1. gamma-TaNO: r²SCAN smallest first-neighbour distance of oxygen 1.914 angstrom, maximum first-shell O–neighbour separation r_max 1.978 angstrom
2. MoWNbSe6 in Cm: rVV10 atomic volume 21.7 A^3/atom
3. Cu6CoNb2Ti in P4mm: PET-OMat-S (machine-learned potential) heat of formation 0.02 eV per atom
4. ZrU2 in P6/mmm: PET-MAD-S 1.6 (machine-learned potential) frequency of the lowest Γ-point optical mode (negative values denote imaginary frequencies) 38.95 cm⁻¹
5. Ti3HfO8 in Immm: GGA-PBEsol orientationally averaged effective hole mass (harmonic average) 2.460 m_0
6. In5P2As2Sb in R3m: GFN1-xTB (tight binding) (remark: without LO-TO splitting) top zone-centre optical mode 332 cm⁻¹
7. In2CaPo4 in I422: HSE06 (remark: doubtful: it includes the strain energy of another functional's geometry) heat of formation -0.61 eV per atom
8. PtGe in P63/mmc: HSE06 atomic volume 17.0 A^3/atom [experiment: PtGe (Pnma): volume = 16.14 Å³/atom (diffraction)]
9. Al2NiRu4W in R-3m, +2.4% biaxial strain in the (10-10) plane: HSEsol calculated E_gap 0.00 eV
10. TiRuNi3Ga3 in Amm2: r²SCAN electronic density of states near the Fermi level (within about 0.2 eV) 0.611 states/eV per atom
11. Al4Ir2Mn in R-3m: GGA-PBEsol heat of formation -0.69 eV per atom
12. MnTiSb in P4/nmm: N12 heat of formation -0.47 eV per atom
13. In3Fe2 in P-3m1, +2% biaxial strain in the (0001) plane: AM05 electronic density of states near the Fermi level (within about 0.2 eV) 0.526 states/eV per atom, spin polarisation near the Fermi level -45.16 %, maximum local spin moment 2.283 Bohr magnetons
14. Al3NiCoRu in P-3m1, P-3m1 order with 0% unlike pairs: GGA-PBEsol atomic volume 12.1 A^3/atom
15. magnesium metagermanate in P21/m: HSE06+D3 calculated minimum direct band gap 5.403 eV [experiment: MgGeO3 (Pbca): optical gap = 5.68 eV (polycrystal, 295 K, diffuse reflectance)]
16. Ir4Hf3Si4 in Immm: vdW-DF2 atomic volume 16.8 A^3/atom
17. GaCo2Hf in P42/mmc: GGA-PBEsol ΔE vs. Fm-3m order 131.2 meV/atom
18. C4H9N7 in P21/m, at 6 GPa: HSE06+D3(BJ) calculated E_gap 5.91 eV
19. LiSeAsS in Cm, -0.5% biaxial strain in the (100) plane: PET-OMat-S (machine-learned potential) atomic volume 20.8 A^3/atom
20. Ni2Se3 in R-3, -1.5% biaxial strain in the (0001) plane, other dimensions held: HSE06 electronic density of states near the Fermi level (within about 0.2 eV) 0.334 states/eV per atom
21. C3ClN in P21/m: GLLB-SC calculated minimum direct band gap 6.085 eV
22. CoPtAl6 in R3m, on the lattice of CoNiAl6: r²SCAN electronic density of states near the Fermi level (within about 0.2 eV) 0.366 states/eV per atom, spin polarisation near the Fermi level -2.44 %, maximum local spin moment 1.529 Bohr magnetons
23. Cd2BaCs2S4 in C2/m: HSE06 me* 0.31 m_0
24. antimony telluride in R-3c: r²SCAN cell length a 7.670 angstrom, lattice parameter c 21.36 angstrom, calculated density 5.735 g/cm3, average nearest-neighbor distance 3.021 angstrom, maximum first-shell Sb–neighbour separation r_max 3.142 angstrom [experiment: Sb2Te3 (rhombohedral, R-3m): density = 6.5 g/cm³]